With DFT (r2SCAN), we obtain for cubic BAs [F-43m] an atomic volume of 13.7 Å³ per atom. When it is measured, the volume is 13.63 Å³/atom (diffraction).

Calculations on cubic Fr₂AgAsCl₆ [No. 225] (under biaxial strain of -2.4% in the (001) plane) with DFT-PBEsol (remark: without LO-TO splitting) yield a highest phonon wavenumber at q = 0 (without LO–TO splitting) of 276 1/cm.

Calculations on Sc4Sb3S [Cmmm] with DFT-PBEsol yield a density of electronic states g(E) within roughly 0.2 eV on either side of the Fermi level of 0.349 states/eV per atom, a GH of 44.27 GPa, an E_VRH of 111.6 GPa, a νH of 0.260, a longitudinal wave speed cL in a polycrystal of 5.074 km s⁻¹ and a transverse sound velocity vt of the polycrystalline aggregate of 2.889 km s⁻¹.

With HISS, we obtain for LaCuSb [I41md] (on the lattice of LaPtSb) a calculated bandgap of 0.00 eV.

Calculations on orthorhombic La₂Mn₂O₃Te₂ [No. 71] with DFT-PBEsol yield a total magnetic moment per atom of 0.00 μB/atom.

Calculations on orthorhombic CaMgSi (calcium magnesium silicide) [No. 62] with PET-OMAD-S (machine-learned potential) yield a GH of 39.29 GPa, an E_VRH of 93.47 GPa, a νH of 0.190, a longitudinal wave speed cL in a polycrystal of 6.679 km s⁻¹, a transverse sound velocity vt of the polycrystalline aggregate of 4.134 km s⁻¹ and a ΘD (elastic) of 482.4 K.

Calculations on rhombohedral TlAu₂Sb [No. 166] with BEEF-vdW yield a density of electronic states g(E) within roughly 0.2 eV on either side of the Fermi level of 0.484 states/eV per atom and an average band velocity magnitude at EF of 8.358 10⁵ m/s.

With HISS, we obtain for tetragonal HfIn₂Al [No. 119] a calculated bandgap of 0.00 eV.

With GW (G0W0 from HSE06), we obtain for half-Heusler TaRhSn a calculated bandgap of 1.36 eV.

Calculations on Y2ScInN4 [Cmmm] (-2.4% biaxial strain in the (001) plane) with DFT (r2SCAN) yield a longest N bond length in the first coordination shell of 2.413 Å and a relative change in the (001) interplanar spacing of 1.330 %.

With hybrid DFT (HSE06), we obtain for tetragonal CuAg [No. 141] (remark: without LO-TO splitting) a highest phonon wavenumber at q = 0 (without LO–TO splitting) of 188 1/cm.

Calculations on tetragonal Y₂ZrP₃ [No. 139] with rev-vdW-DF2 (remark: without LO-TO splitting) yield a highest phonon wavenumber at q = 0 (without LO–TO splitting) of 333 1/cm.

With MS2, we obtain for trigonal HfTaN [No. 156] a calculated bandgap of 0.00 eV.

Calculations on rhombohedral SrZnO₂ (strontium zinc oxide) [No. 166] (+2% biaxial strain in (10-10), no Poisson relaxation) with DFT (r2SCAN) yield a static dielectric constant ε0 of 7.0.

With DFT (r2SCAN), we obtain for TlAlPAs [R3m] an atomic volume of 25.1 Å³ per atom.

Calculations on rock-salt cadmium selenide (under biaxial strain of +1.2% in the (110) plane) with DFT (r2SCAN) (remark: without LO-TO splitting) yield a highest phonon wavenumber at q = 0 (without LO–TO splitting) of 91 1/cm. Measurements on unstrained CdSe (wurtzite, P63mc) find a zone-centre TO phonon of 166 cm⁻¹ (A1 (E parallel to c)).

With optB88-vdW, we obtain for 1T-titanium ditelluride (+3% [1-100]/[0001] shear strain) a density of electronic states g(E) within roughly 0.2 eV on either side of the Fermi level of 0.496 states/eV per atom, an average band velocity magnitude at EF of 3.536 10⁵ m/s, a strain-induced change in total energy of 1.051 meV per atom and a shearing stress (τ) of 0.397 GPa.

With PBE0, we obtain for wurtzite aluminum nitride a calculated bandgap of 6.34 eV. Measurements on it find a band gap of 6.28 eV (hexagonal, 0 K).

Calculations on tetragonal Mn₂Sn [No. 129] with DFT-PBEsol (remark: doubtful) yield a density of electronic states g(E) within roughly 0.2 eV on either side of the Fermi level of 0.930 states/eV per atom, a DOS spin polarization near EF of 40.25 % and a maximum local spin moment of 2.632 μB.

Calculations on Ti4FeS4 [I4/m] with DFT (r2SCAN) yield a formation energy per atom of -1.38 eV per atom.

Calculations on zinc-blende Si₀.₅Ge₀.₅ with DFT-PBEsol yield an atomic volume of 21.2 Å³ per atom.

Calculations on chalcostibite CuSbS2 [Pnma] (+0.5% uniaxial strain along [001]) with DD-RSH-CAM yield a calculated bandgap of 1.71 eV. In experiments on CuSbS2 (Pnma), the optical gap is 1.4 eV (taken as an indirect edge, at an unstated temperature, by diffuse reflectance, on a powder).

With PET-OMAD-S (machine-learned potential), we obtain for cubic CdRhPdZn [No. 216] (remark: without LO-TO splitting) a highest phonon wavenumber at q = 0 (without LO–TO splitting) of 203 1/cm.

Calculations on Ni2CuIn3 [P-3m1] with DFT-PBEsol yield a bulk modulus of 126 GPa.

Calculations on monoclinic Ta₂TiGeSi₅ [No. 5] with hybrid DFT (HSE06) yield a calculated bandgap of 0.00 eV.

With SevenNet-l3i5 (machine-learned potential), we obtain for trigonal Co₂ZnGe₂ [No. 164] a lowest zone-center optical phonon frequency (negative if imaginary) of 117.1 1/cm.

Calculations on InAl2N3 [P3m1] (+3% uniaxial strain along [0001]) with hybrid DFT (HSE06) yield a calculated bandgap of 2.00 eV.

With DFT (r2SCAN), we obtain for tetragonal ordered Mg₀.₅Cd₀.₅S [No. 122] a maximum phonon frequency at Γ (simulation cell) of 349.6 1/cm.

Calculations on cubic MnFe₇ [No. 225] (in the MnNi₇ lattice) with DFT (r2SCAN) yield a density of electronic states g(E) within roughly 0.2 eV on either side of the Fermi level of 0.740 states/eV per atom, a DOS spin polarization near EF of -62.57 % and a maximum local spin moment of 3.194 μB.

With DFT-PBEsol, we obtain for trigonal Ga₄In₂As₅Sb [No. 156] an elastic stiffness c44 of 24.26 GPa, a νH of 0.285, a hardness (Vickers, empirical estimate) of 4.436 GPa, a longitudinal wave speed cL in a polycrystal of 4.226 km s⁻¹, a transverse sound velocity vt of the polycrystalline aggregate of 2.318 km s⁻¹ and a ΘD (elastic) of 261.6 K.

With hybrid DFT (HSE06), we obtain for tetragonal CaCuSn [No. 129] a formation energy per atom of -0.45 eV per atom.

Calculations on orthorhombic MgCdZn₂O₄ [No. 65] with LDA (VWN) (remark: doubtful) yield a directionally averaged hole effective mass (harmonic mean) of 0.835 m_e.